DFT results

molybdenite (molybdenum disulfide) (P6₃/mmc, hexagonal)
functional: r²SCAN+D4
energy of formation: -1.0 eV per atom
measured: formation enthalpy -65.8 kcal/mol (298 K, crystalline, fluorine bomb calorimetry)

Tl₄Sn₃Se₅ (P1, triclinic)
functional: r²SCAN+rVV10
energy of formation: -0.4 eV per atom

AgNbS₂ (P6₃mc, hexagonal)
functional: r²SCAN+rVV10
energy of formation: -0.9 eV per atom

GaSn₈Ge (I4̄, tetragonal)
functional: r2SCAN
energy of formation: 0.0 eV per atom

Y₂SiBr (P6₃/mmc, hexagonal)
functional: r2SCAN
energy of formation: -1.2 eV per atom

NbRuPt₄Si (P4/mmm, tetragonal)
functional: r2SCAN
energy of formation: -0.7 eV per atom

Cd₃Sb₂Se₆ (I4̄3m, cubic)
functional: r²SCAN+rVV10
energy of formation: -0.5 eV per atom

LiMg₂Pd₂Sb₂ (P4̄m2, tetragonal)
functional: r2SCAN
energy of formation: -0.7 eV per atom

bismuth telluroiodide (BiTeI) (P3m1, trigonal)
functional: r²SCAN+rVV10
energy of formation: -0.4 eV per atom
measured: formation enthalpy -82.58 kJ/mol, or -0.2853 eV/atom (298 K, EMF data of Aliev and Babanly 2008)

In₅As₃S₃ (Pmm2, orthorhombic)
functional: HSE06
energy of formation: -0.5 eV per atom

Ca₂Cu₃Ga (Cm, monoclinic)
functional: r2SCAN
energy of formation: -0.2 eV per atom

cesium dichloroiodide (CsICl₂) (Pnma, orthorhombic)
functional: r²SCAN+rVV10
energy of formation: -1.4 eV per atom
measured: CsICl2 (R-3m): formation enthalpy -1.324 eV/atom (powder, reaction calorimetry with aqueous silver nitrate)